DFT results

Calculations on ZrHfSe4 in Pmmn with LDA yield a volume per atom of 22.6 Å³/atom. With MS2, we obtain for Fe2NiSi in F-43m a net spin moment of 1.26 μ_B/atom. Measurements on it find a saturation moment per atom of 1.025 μB (inverse Heusler, Hg2CuTi type, SQUID magnetometry). With MACE-MPA-0 (machine-learned potential), we obtain for InAl5 in P2/m a bulk modulus B of 65 GPa. With GFN1-xTB (tight binding), we obtain for Ga2PAs in Pmn2_1 (+0.8% [010] uniaxial strain) a volume per atom of 23.3 Å³/atom. With SevenNet-0 (machine-learned potential), we obtain for hexagonal close-packed Ta a volume per atom of 18.8 Å³/atom. In experiments on Ta (P-421m), the volume is 18.44 Å³/atom (295 K, diffraction). With PET-OMat-S (machine-learned potential), we obtain for MgLiP in P-62m (remark: without LO-TO splitting) a highest Γ-point phonon frequency of 450 cm-1. Calculations on C15 LaNi2 in Fd-3m (-3% biaxial strain in the (001) plane) with WC yield a density of electronic states g(E) within roughly 0.2 eV on either side of the Fermi level of 0.571 states/eV per atom. Calculations on Mo3Ir in Pm-3n (+0.75% biaxial strain in the (110) plane) with LDA yield a density of electronic states g(E) within roughly 0.2 eV on either side of the Fermi level of 1.232 states/eV per atom. With PBEsol, we obtain for Ta2O5 in Cmmm (under uniaxial strain of +2% in the [010] direction, other dimensions fixed) an energy relative to the unstrained structure of 6.466 meV/atom and a tension-positive uniaxial stress of 7.431 GPa. With PBEsol, we obtain for CdZnH2F2 in Cmmm (remark: doubtful) a m_h* (harmonic average over directions) of 0.559 mₑ. Calculations on TiSi in Fm-3m with MACE-MPA-0 (machine-learned potential) yield a bulk modulus B of 114 GPa. Calculations on VCrSe2 in C2/m (-2.4% [010] uniaxial strain) with PET-OMat-S (machine-learned potential) (remark: doubtful: it relaxed to a cell whose proportions differ from the given one's by over 8%) yield a volume per atom of 17.7 Å³/atom. With PBE, we obtain for BaSrTi2O6 in P4/mmm (+1.5% [001] uniaxial strain) a volume per atom of 12.8 Å³/atom. With Stillinger-Weber (force field), we obtain for Hg3S2Se in Imm2 a min. optical phonon freq. at Γ (imag. as negative) of 59.60 cm-1. Calculations on B2 RuAl in Pm-3m (+2% equibiaxial strain in (111)) with PBEsol yield an a-axis length of 3.004 Å, a calculated density of 7.847 g/cm3, a nearest-neighbor distance averaged over all atoms of 2.547 Å, a smallest first-neighbour distance of ruthenium of 2.547 Å, a d_max from Ru to its first coordination shell of 2.620 Å and an out-of-plane strain ε_⊥ for the (111) orientation of -1.153 %. Experimentally, unstrained RuAl (Pm-3m) has a = 2.992 Å (quoted from Fleischer et al.). Experimentally, unstrained RuAl (B2, Pm-3m) has a density of 7.95 g/cm³. With GW (G0W0 from PBE), we obtain for SnGeSi6 in P-42m (under uniaxial strain of +2.25% in the [110] direction, other dimensions fixed) a theoretical minimum direct band gap of 0.527 eV. With PBE, we obtain for TaWS2Se2 in Pm a density of electronic states g(E) within roughly 0.4 eV on either side of the Fermi level of 0.346 states/eV per atom. With LDA, we obtain for TiAs in Fm-3m a density of electronic states g(E) within roughly 0.2 eV on either side of the Fermi level of 0.726 states/eV per atom, an average Fermi velocity of 4.573 10⁵ m/s, a modulus of rigidity (Hill average) of 73.08 GPa, an isotropic Young's modulus in the Voigt–Reuss–Hill (VRH) scheme of 186.1 GPa, a C11 of 330.9 GPa and a C12 of 39.58 GPa. Calculations on AlSb in Cmcm with PBEsol yield a bulk modulus B of 56 GPa. Experimentally, AlSb (zincblende, F-43m) has a bulk modulus of 58 GPa. With PBEsol, we obtain for LiBiZr2O6 in Pmm2 a CBM effective mass of 1.14 mₑ. With rigid-ion Morse (force field), we obtain for Ba2ZrTiO6 in Fm-3m a volume per atom of 13.7 Å³/atom. Calculations on NiCu2Al in R3m with MACE-MPA-0 (machine-learned potential) yield a volume per atom of 12.3 Å³/atom. With PBE, we obtain for RuNi3Si4 in Pm a mean Ru-site bond distance (CN = 6) of 2.422 Å. With PBE, we obtain for Cs2AgTaS4 in Fddd (+3% [001] uniaxial strain) a theoretical minimum direct band gap of 2.653 eV. With HSE06@PBE, we obtain for GaAl2Sb2As in Imm2 (+1.5% equibiaxial strain in (001), other strain components zero) a theoretical minimum direct band gap of 1.073 eV. With PET-MAD-S 1.6 (machine-learned potential), we obtain for SrCa2F6 in I4/mmm a bulk modulus B of 81 GPa. Calculations on stishovite (SiO2) with MACE-MPA-0 (machine-learned potential) yield a relative total energy (P6322 phase taken as zero) of 202.5 meV/atom. With revPBE, we obtain for MgMnTe2 in P-4m2 (remark: not the ground state) a formation energy from the elements of -0.54 eV per atom. Calculations on ZnTe (-1.2% equibiaxial strain in (001)) with PBE yield a theoretical energy gap of 1.09 eV. In experiments on unstrained ZnTe (F-43m), the band gap is 2.39 eV (2 K). With PBEsol, we obtain for CdB2HfO6 in R-3 (+2.4% equibiaxial strain in (0001)) an a-axis length of 5.018 Å, a lattice parameter c of 15.13 Å, a calculated density of 6.167 g/cm3, a nearest-neighbor distance averaged over all atoms of 1.556 Å, a smallest first-neighbour distance of cadmium of 2.361 Å and a d_max from Cd to its first coordination shell of 2.361 Å. Calculations on NiPd in R-3m with PBE yield a density of electronic states g(E) within roughly 0.2 eV on either side of the Fermi level of 1.625 states/eV per atom, an average Fermi velocity of 2.815 10⁵ m/s, a spin polarization near the Fermi level of -78.22 % and a largest atomic spin magnetic moment of 0.827 μ_B. Calculations on Hf2NbN2 in R3m (on the lattice of Hf2ZrN2) with r2SCAN (remark: doubtful: the average over energy may be far from the value at the Fermi level itself, and can even change the other way) yield a density of electronic states g(E) within roughly 0.2 eV on either side of the Fermi level of 0.378 states/eV per atom.